r2SCAN predicts that Sr4FeIrO8 (No. 65) has a V/N of 13.8 Å³/atom.
r2SCAN+rVV10 gives Ba4BiSbO (No. 107) a V/N of 36.6 Å³/atom.
r2SCAN gives Zr3N (No. 167) a V/N of 18.2 Å³/atom.
HSE06 gives LiBaP (P63/mmc) a V/N of 25.4 Å³/atom.
r2SCAN+rVV10 gives La3ZrO (Pm-3m) a V/N of 26.0 Å³/atom.
r2SCAN+rVV10 gives Cu2HgSnTeSe3 (No. 8) a V/N of 25.6 Å³/atom.
r2SCAN predicts that Ca2ZnGa7 (No. 115) has a V/N of 19.4 Å³/atom.
r2SCAN+rVV10 predicts that InSbS (No. 12) has a V/N of 29.5 Å³/atom.
r2SCAN gives CaPb6Sn2 (No. 71) a V/N of 30.1 Å³/atom.
r2SCAN predicts that monoclinic Cr3Se4 has a V/N of 20.0 Å³/atom.
r2SCAN gives Th5C (No. 166) a V/N of 28.1 Å³/atom.
r2SCAN+U+rVV10 gives CaFe2Cl8 (No. 15) a V/N of 27.3 Å³/atom.
r2SCAN gives LiPr4IrO8 (No. 65) a V/N of 14.3 Å³/atom.
r2SCAN+rVV10 predicts that Ta6Co7 (R-3m) has a V/N of 13.3 Å³/atom.
r2SCAN gives Ni3Sn-type LaAl3 (P63/mmc) a V/N of 22.4 Å³/atom.
r2SCANh gives orthorhombic mercury monoxide a V/N of 16.7 Å³/atom. In experiments on it, the volume is 16.07 Å³/atom (diffraction).